Calculated properties

Compound, Symmetry, Case, Method, Result, expt.
CsK2Mn2F9, "P-62c, #190", -, PBE+U, largest single-site spin moment (m_max) 3.960 Bohr magnetons, -
CsMnI3, P63/mmc, "+3% biaxial strain in the (0001) plane, other dimensions held", r²SCAN, largest single-site spin moment (m_max) 4.470 Bohr magnetons; E_strain 6.094 meV atom⁻¹; mean in-plane stress (negative in compression) 0.729 GPa, "unstrained CsMnI3 (P63/mmc): ordered moment = 3.7 μB (powder, for Mn, neutron diffraction)"